First-principles data

Formula & Symmetry & Theory & Remark & Magnetization M [μB per atom] & experimental value \\
\hline
monoclinic MnPS₃ & No. 12 & revPBE & it relaxed far from the starting structure; in its own antiferromagnetic order & 0.00 & - \\
rhombohedral BiFeO3 & R3c & rVV10 & in its own antiferromagnetic order & 0.00 & BiFeO3 (perovskite): saturation moment per atom = 0.01 μB (in a saturating field, 5 K, weak ferromagnetism of canted antiferromagnet, epitaxial film, SQUID magnetometry) \\
Pd2Si & P-62m & revPBE+D3 & - & 0.00 & - \\
B19 PtTi & No. 51 & MS2 & - & 0.00 & - \\
cubic RhHf & No. 221 & PBE0 & - & 0.20 & - \\
CdYb₂S₄ thiospinel & - & rVV10 & in its own antiferromagnetic order & 0.00 & - \\
Heusler InTiNi₂ & - & HSE06 hybrid DFT & - & 0.18 & - \\
tetragonal EuSe₂ & No. 140 & PBE0 & in its own antiferromagnetic order & 0.00 & saturation moment per atom = 2.333 μB (tetragonal, single crystal, in a saturating field, 2 K, isothermal magnetisation) \\
gamma′-Ni3Al & Pm-3m & LAK & - & 0.27 & saturation moment per atom = 0.0575 μB (L12) \\
Fe2BP3O12 & P63/m & PBE0 & in its own antiferromagnetic order & 0.00 & - \\
T′-CuNd₂O₄ & No. 139 & rVV10 & 4f moments left out & 0.01 & - \\
A15 Cr3Ga & Pm-3n & optB88-vdW & - & 0.00 & - \\
Mn7SiO12 & I41/acd & SCAN & - & 1.45 & - \\
tetragonal Ni₂YB₂C & No. 139 & vdW-DF2 & - & 0.00 & - \\
RuO2 & P42/mnm & r²SCAN+D3 & in its own antiferromagnetic order & 0.00 & - \\
ilmenite TiNiO₃ & - & RPBE & in its own antiferromagnetic order & 0.00 & saturation moment per atom = 0.446 μB (in a saturating field, 1.5 K, pulsed-field magnetisation) \\